## Cd2Au2ScY (space group P4/mmm), 3/3 superlattice
r²SCAN results
density: 9.927 g/cm³
mean distance to the nearest neighbour: 2.988 Å
lattice constant a: 3.620 Å
lattice constant c: 28.83 Å
mean distance from Sc to its 10 nearest neighbours: 2.999 Å
mean distance from Y to its 10 nearest neighbours: 3.145 Å

## NbScCN (space group P-3m1), 4/4 superlattice
r²SCAN results
density: 6.001 g/cm³
mean distance to the nearest neighbour: 2.228 Å
lattice constant a: 3.132 Å
lattice constant c: 21.35 Å
mean distance from N to its 6 nearest neighbours: 2.244 Å
mean distance from C to its 6 nearest neighbours: 2.252 Å

## HgIn4SeTeS (space group P2/m), 1/1 superlattice
r²SCAN results
density: 7.117 g/cm³
mean distance to the nearest neighbour: 2.897 Å
lattice constant a: 7.154 Å
lattice constant b: 4.187 Å
lattice constant c: 7.386 Å
β of the conventional cell: 108.6 °

## SiGeSe2S2 (space group P2_1), 2/2 superlattice
HSE06+D3 results
density: 3.338 g/cm³
mean distance to the nearest neighbour: 2.193 Å
lattice constant a: 6.112 Å
lattice constant b: 8.282 Å
lattice constant c: 13.02 Å
β of the conventional cell: 102.8 °

## Al2Fe4TiHf (space group P4/mmm), 1/1 superlattice
GGA-PBEsol results
density: 8.341 g/cm³
mean distance to the nearest neighbour: 2.518 Å
lattice constant a: 4.137 Å
lattice constant c: 5.859 Å
mean distance from Ti to its 8 nearest neighbours: 2.501 Å
mean distance from Hf to its 8 nearest neighbours: 2.569 Å

## CuScSi (space group Pnma)
r²SCAN results
density: 4.848 g/cm³
mean distance to the nearest neighbour: 2.521 Å
lattice constant a: 6.562 Å
lattice constant b: 3.976 Å
lattice constant c: 7.173 Å
mean distance from Sc to its 16 nearest neighbours: 3.041 Å
experimental value: density = 4.81 g/cm³ (TiNiSi type, X-ray density, X-ray diffraction)

## GaInAs2 (space group P3m1), 1/1 superlattice
r²SCAN results
density: 5.421 g/cm³
mean distance to the nearest neighbour: 2.506 Å
lattice constant a: 4.151 Å
lattice constant c: 6.864 Å
mean distance from In to its 4 nearest neighbours: 2.605 Å
mean distance from Ga to its 4 nearest neighbours: 2.503 Å

## Pt3Al3Ti2 (space group R-3m), 1/1 superlattice
r²SCAN results
density: 10.48 g/cm³
mean distance to the nearest neighbour: 2.738 Å
lattice constant a: 5.623 Å
lattice constant c: 13.23 Å
mean distance from Al to its 12 nearest neighbours: 2.775 Å
mean distance from Pt to its 12 nearest neighbours: 2.775 Å

## Rb2MnCl4 (space group I4/mmm)
GGA-PBEsol results
remark: not the ground state
density: 3.067 g/cm³
mean distance to the nearest neighbour: 2.707 Å
lattice constant a: 4.991 Å
lattice constant c: 15.99 Å
mean distance from Cl to its nearest neighbour: 2.492 Å
experimental value: density = 2.96 g/cm³ (K2NiF4 type, pycnometry), a = 5.049, c = 16.172 Å (X-ray powder diffraction)

## In3GaTe2S2 (space group Pm)
GGA-PBEsol results
density: 5.724 g/cm³
mean distance to the nearest neighbour: 2.558 Å
lattice constant a: 4.737 Å
lattice constant b: 4.130 Å
lattice constant c: 10.88 Å
β of the conventional cell: 90.31 °

## In4Rh2YLa (space group Amm2), 1/1 superlattice
r²SCAN results
density: 8.240 g/cm³
mean distance to the nearest neighbour: 2.766 Å
lattice constant a: 7.984 Å
lattice constant b: 4.453 Å
lattice constant c: 10.12 Å
mean distance from La to its nearest neighbour: 2.733 Å

## NiCoTa4 (space group Cmmm), 2/2 superlattice
r²SCAN results
density: 15.11 g/cm³
mean distance to the nearest neighbour: 2.554 Å
lattice constant a: 4.903 Å
lattice constant b: 8.699 Å
lattice constant c: 17.34 Å
mean distance from Ni to its 10 nearest neighbours: 2.591 Å